Computed values

Task: estimate the LDA result for a film, in (100) orientation, of WCo3 (thickness ≈ 8 Å, indexed as {0001} in the underlying hexagonal cell).
Answer: vacuum work function 5.13 eV

When undoped Sr2SnO4 (Cmce) is measured, the optical gap is 4.6 eV (roughly, at an unstated temperature, by optical absorption).
Task: estimate the HSE06 result for the point defect Pd(Sn) in Sr2SnO4 [P42/ncm] (substituted fraction x = 1/4).
Answer: theoretical widest DOS gap near the Fermi level EF 2.614 eV and theoretical highest occupied to lowest unoccupied eigenvalue gap 2.614 eV

Q: What does vdW-DF2 give for V5InB2 [Immm]?
A: The average DOS within approximately ±0.4 eV of the Fermi level is 0.685 states/eV per atom.

Task: estimate the HSE12s result for a (100) slab of WV2O6 [P42/mnm] (thickness t = 7.0 Å) (remark: doubtful: the run may have ended in a false, metastable or unconverged electronic or spin state).
Answer: theoretical energy band gap 0.62 eV

Task: estimate the PBEsol result for a (100) slab of Nb4CrN5 [I4/m] (thickness t = 3.4 Å).
Answer: average DOS within approximately ±0.2 eV of the Fermi level 0.566 states/eV per atom and near-EF spin polarization -12.13 %

Q: What does PBEsol give for ZrIn7S8 [Cm] (dopants far apart)?
A: The theoretical highest occupied to lowest unoccupied eigenvalue gap is 0.000 eV.

Q: What does PBEsol give for Ca8PtIn2 [C2/m]?
A: The minimum optical phonon frequency ω_min at the Γ point (imaginary modes negative) is 38.14 cm-1.

Task: estimate the SevenNet-l3i5 (machine-learned potential) result for a (100) slab of CuCN2 [Cmcm] (thickness t = 5.9 Å) (remark: doubtful: the cells may differ in a second way, such as a distortion that only some of them made, so their differences needn't come from the stated change).
Answer: surface energy γ 0.44 J/m^2